{"compound": "InS", "space_group": "P63/mmc", "system": "at 8 GPa", "method": "HSE06+D3", "a-axis length [Å]": 3.709, "cell length c [Å]": 15.22, "ρ [g/cm3]": 5.382, "⟨d_NN⟩ [Å]": 2.454, "minimum first-shell distance around S [Å]": 2.454, "longest S bond length in the first coordination shell [Å]": 2.454, "experiment": "InS (Pnnm) at ambient pressure: density = 5.18 g/cm³"}
{"compound": "C6N6O3", "space_group": "P21/c", "system": "at p = 4 GPa", "method": "r²SCAN+D3(BJ)", "a-axis length [Å]": 12.82, "b-axis lattice constant [Å]": 8.318, "cell length c [Å]": 6.086, "ρ [g/cm3]": 2.094, "⟨d_NN⟩ [Å]": 1.270, "minimum first-shell distance around N [Å]": 1.151, "experiment": "C6N6O3 (P21/c): a = 13.639, b = 8.899, c = 6.925 Å (single crystal, 293 K, single-crystal diffraction, on the paper's own axes)"}
{"compound": "Sn3Ge2", "space_group": "Imm2", "system": "-1.5% [001] uniaxial strain", "method": "r2SCAN", "a-axis length [Å]": 4.414, "b-axis lattice constant [Å]": 22.14, "cell length c [Å]": 6.095, "ρ [g/cm3]": 5.591, "⟨d_NN⟩ [Å]": 2.621, "minimum first-shell distance around Sn [Å]": 2.651}
{"compound": "ZrTiSnSe6", "space_group": "P3m1", "method": "rev-vdW-DF2", "a-axis length [Å]": 3.729, "cell length c [Å]": 18.22, "ρ [g/cm3]": 5.538, "⟨d_NN⟩ [Å]": 2.667}
{"compound": "NpSi3", "space_group": "P4/mmm", "method": "PBEsol", "a-axis length [Å]": 3.975, "cell length c [Å]": 3.923, "ρ [g/cm3]": 8.609, "⟨d_NN⟩ [Å]": 2.792, "minimum first-shell distance around Np [Å]": 2.792, "longest Np bond length in the first coordination shell [Å]": 2.811}
{"compound": "HfSnS4", "space_group": "C2/m", "method": "r²SCAN+D3(BJ)", "a-axis length [Å]": 13.36, "b-axis lattice constant [Å]": 3.630, "cell length c [Å]": 6.360, "ρ [g/cm3]": 5.162, "⟨d_NN⟩ [Å]": 2.541, "β (conventional cell) [deg]": 117.4}
{"compound": "Ni2Ag2In5Bi", "space_group": "P3m1", "method": "r2SCAN", "a-axis length [Å]": 4.536, "cell length c [Å]": 11.87, "ρ [g/cm3]": 8.759, "⟨d_NN⟩ [Å]": 2.764, "minimum first-shell distance around In [Å]": 2.631, "longest In bond length in the first coordination shell [Å]": 3.483}
{"compound": "Mo3VS8", "space_group": "P-6m2", "system": "biaxially strained by +1.5% in the (0001) plane", "method": "rev-vdW-DF2", "a-axis length [Å]": 3.214, "cell length c [Å]": 24.24, "ρ [g/cm3]": 4.560, "⟨d_NN⟩ [Å]": 2.406, "minimum first-shell distance around S [Å]": 2.366, "longest S bond length in the first coordination shell [Å]": 2.420}
{"compound": "Hf2STe3", "space_group": "P-3m1", "method": "rev-vdW-DF2", "a-axis length [Å]": 7.660, "cell length c [Å]": 6.720, "ρ [g/cm3]": 7.508, "⟨d_NN⟩ [Å]": 2.747}
{"compound": "Cd2Hg3Se2TeS2", "space_group": "Pm", "method": "r2SCAN", "a-axis length [Å]": 7.538, "b-axis lattice constant [Å]": 4.346, "cell length c [Å]": 17.93, "ρ [g/cm3]": 6.716, "⟨d_NN⟩ [Å]": 2.616, "β (conventional cell) [deg]": 97.96}
{"compound": "SnPbS2", "space_group": "Pmmm", "method": "r2SCAN", "a-axis length [Å]": 4.166, "b-axis lattice constant [Å]": 5.900, "cell length c [Å]": 12.51, "ρ [g/cm3]": 6.318, "⟨d_NN⟩ [Å]": 2.924, "experiment": "SnPbS2 (teallite, Pnma): density = 6.36 g/cm³ (measured on mineral)"}
{"compound": "Hg5ZnS4TeSe", "space_group": "Pm", "system": "at p = 0.5 GPa", "method": "r2SCAN", "a-axis length [Å]": 5.999, "b-axis lattice constant [Å]": 4.197, "cell length c [Å]": 12.73, "ρ [g/cm3]": 7.270, "⟨d_NN⟩ [Å]": 2.529, "minimum first-shell distance around Se [Å]": 2.434}
{"compound": "Hg3Bi2S2Cl8", "space_group": "C2/m", "method": "r²SCAN+D3(BJ)", "a-axis length [Å]": 13.03, "b-axis lattice constant [Å]": 7.427, "cell length c [Å]": 9.291, "ρ [g/cm3]": 5.681, "⟨d_NN⟩ [Å]": 2.588, "β (conventional cell) [deg]": 117.2, "experiment": "a = 12.938, b = 7.383, c = 9.261 Å (on the paper's own axes); Hg3Bi2S2Cl8 (monoclinic): density = 5.744 g/cm³ (calculated from X-ray cell)"}
{"compound": "Pd2In3", "space_group": "P-3m1", "system": "biaxially strained by +1.2% in the (0001) plane", "method": "r2SCAN", "a-axis length [Å]": 4.615, "cell length c [Å]": 5.525, "ρ [g/cm3]": 9.081, "⟨d_NN⟩ [Å]": 2.754, "minimum first-shell distance around Pd [Å]": 2.746, "longest Pd bond length in the first coordination shell [Å]": 3.125, "experiment": "unstrained Pd2In3 (D5_13, P-3m1): a = 4.535, c = 5.512 Å"}
{"compound": "Y4Au3Zn", "space_group": "P4/mmm", "method": "r2SCAN", "a-axis length [Å]": 3.583, "cell length c [Å]": 14.28, "ρ [g/cm3]": 9.168, "⟨d_NN⟩ [Å]": 3.086, "minimum first-shell distance around Au [Å]": 3.070, "longest Au bond length in the first coordination shell [Å]": 3.635}
{"compound": "BiAlCl6", "space_group": "R-3", "method": "HSE06", "a-axis length [Å]": 6.331, "cell length c [Å]": 17.24, "ρ [g/cm3]": 3.735, "⟨d_NN⟩ [Å]": 2.383}
{"compound": "ScNiGa", "space_group": "P-62m", "system": "-1.5% [1-100] uniaxial strain", "method": "r2SCAN", "a-axis length [Å]": 6.727, "cell length c [Å]": 3.491, "ρ [g/cm3]": 6.251, "⟨d_NN⟩ [Å]": 2.552, "minimum first-shell distance around Ga [Å]": 2.454, "longest Ga bond length in the first coordination shell [Å]": 3.021}
{"compound": "CaPd4O8", "space_group": "R-3m", "system": "biaxially strained by -1.5% in the (0001) plane", "method": "r2SCAN", "a-axis length [Å]": 6.096, "cell length c [Å]": 16.91, "ρ [g/cm3]": 5.436, "⟨d_NN⟩ [Å]": 2.058, "minimum first-shell distance around O [Å]": 2.014, "longest O bond length in the first coordination shell [Å]": 2.158}
{"compound": "KNaTa2O6", "space_group": "Amm2", "system": "biaxially strained by +4.5% in the (001) plane", "method": "PBEsol", "a-axis length [Å]": 8.294, "b-axis lattice constant [Å]": 5.867, "cell length c [Å]": 5.444, "ρ [g/cm3]": 6.519, "⟨d_NN⟩ [Å]": 2.152, "minimum first-shell distance around K [Å]": 2.718}
{"compound": "Ca2CuO3", "space_group": "Immm", "system": "at p = 20 GPa", "method": "r2SCAN", "a-axis length [Å]": 3.037, "b-axis lattice constant [Å]": 3.667, "cell length c [Å]": 11.75, "ρ [g/cm3]": 4.866, "⟨d_NN⟩ [Å]": 1.983, "minimum first-shell distance around Ca [Å]": 2.217, "experiment": "Ca2CuO3 (Immm): a = 3.259, b = 3.779, c = 12.239 Å (diffraction, on the paper's own axes); Ca2CuO3 (Immm) at ambient pressure: density = 4.21 g/cm³ (single crystal, X-ray density)"}
{"compound": "NaCl-type SnS", "method": "r2SCAN", "a-axis length [Å]": 5.811, "ρ [g/cm3]": 5.104, "⟨d_NN⟩ [Å]": 2.905, "minimum first-shell distance around S [Å]": 2.905, "longest S bond length in the first coordination shell [Å]": 2.905, "experiment": "a = 5.8 Å (NaCl type, 298 K); SnS (herzenbergite, Pnma): density = 5.22 g/cm³"}
{"compound": "Hf4SnS7Se3", "space_group": "P3m1", "method": "r²SCAN+D3(BJ)", "a-axis length [Å]": 3.668, "cell length c [Å]": 29.94, "ρ [g/cm3]": 6.160, "⟨d_NN⟩ [Å]": 2.569}
{"compound": "Au5Sn", "space_group": "R32", "method": "r2SCAN", "a-axis length [Å]": 5.130, "cell length c [Å]": 14.52, "ρ [g/cm3]": 16.61, "⟨d_NN⟩ [Å]": 2.930, "minimum first-shell distance around Au [Å]": 2.919, "longest Au bond length in the first coordination shell [Å]": 2.989, "experiment": "a = 5.092, c = 14.333 Å (diffraction), density = 17.08 g/cm³ (ζ', hcp)"}
{"compound": "Au5Ag4Sb", "space_group": "P3m1", "system": "at p = 4 GPa", "method": "r2SCAN", "a-axis length [Å]": 4.493, "cell length c [Å]": 11.30, "ρ [g/cm3]": 12.93, "⟨d_NN⟩ [Å]": 2.717, "minimum first-shell distance around Sb [Å]": 2.769, "longest Sb bond length in the first coordination shell [Å]": 3.249}